When TiAs2 (Pnma) is calculated with r2SCAN, the volume is 16.8 Å³ per atom.

We ran r2SCAN+U+rVV10 on MnTcOBr<sub>4</sub> (P2/m) and found that its volume is 24.1 Å³ per atom.

We ran r2SCAN on MgCoNi<sub>6</sub>H<sub>2</sub> (Fm-3m) and found that its volume is 9.3 Å³ per atom.

We ran r2SCAN on Li<sub>4</sub>SiO<sub>4</sub> (P-42<sub>1</sub>c) and found that its volume is 9.2 Å³ per atom.

We ran r2SCAN+rVV10 on AgAl3S5 (P21) and found that its volume is 21.1 Å³ per atom.

When LiMn<sub>5</sub>N<sub>4</sub> (P-42m) is calculated with r2SCAN, the volume is 11.8 Å³ per atom.

When Ca2TiReO6 (P2_1/c) is calculated with r2SCAN+U, the volume is 11.5 Å³ per atom.

We ran r2SCAN on PaRu<sub>3</sub>B (Pm-3m) and found that its volume is 14.5 Å³ per atom.

We ran r2SCAN on Ru8B7P (P-6m2) and found that its volume is 10.5 Å³ per atom.

When SrLaCoFeO<sub>6</sub> (R3) is calculated with r2SCAN, the volume is 11.3 Å³ per atom.

When Si<sub>2</sub>B<sub>2</sub>O<sub>7</sub> (C2) is calculated with r2SCAN, the volume is 11.2 Å³ per atom.

We ran r2SCANh on MgCd2WO6 (C2/m) and found that its volume is 11.4 Å³ per atom.

We ran r2SCAN0 on NaCaAlF<sub>6</sub> (P321) and found that its volume is 12.7 Å³ per atom. Experimentally, it has a volume of 12.95 Å³/atom (diffraction).

We ran r2SCAN+rVV10 on ScSeBr (P3m1) and found that its volume is 26.6 Å³ per atom.

When AgMgVF<sub>6</sub> (Imma) is calculated with r2SCAN, the volume is 15.1 Å³ per atom.

We ran HSE06 on Th<sub>2</sub>ZrO<sub>6</sub> (Fmm2) and found that its volume is 13.4 Å³ per atom.

We ran r2SCAN on MnFe<sub>2</sub>C (Pnma) and found that its volume is 9.8 Å³ per atom.

When Eu<sub>2</sub>Si<sub>4</sub>N<sub>7</sub> (F-43m) is calculated with PBE, the volume is 12.3 Å³ per atom.

When CoCl<sub>2</sub> (Fd-3m) is calculated with r2SCAN+U, the volume is 21.5 Å³ per atom. Experimentally, CoCl2 (R-3m) has a volume of 21.09 Å³/atom (diffraction).

We ran r2SCAN+rVV10 on Al<sub>3</sub>SbTe<sub>3</sub> (Cm) and found that its volume is 31.9 Å³ per atom.

When Ba<sub>3</sub>Cd<sub>2</sub>O<sub>3</sub>S<sub>2</sub> (R3m) is calculated with r2SCAN+rVV10, the volume is 23.1 Å³ per atom.

When SnNbS<sub>2</sub> (P6<sub>3</sub>/mmc) is calculated with r2SCAN, the volume is 21.2 Å³ per atom. Measurements on it find a volume of 20.78 Å³/atom (diffraction).

We ran r2SCAN+rVV10 on NiO(OH) (Cm) and found that its volume is 8.0 Å³ per atom.

When CrSBr (P42/mmc) is calculated with PBE, the volume is 22.0 Å³ per atom.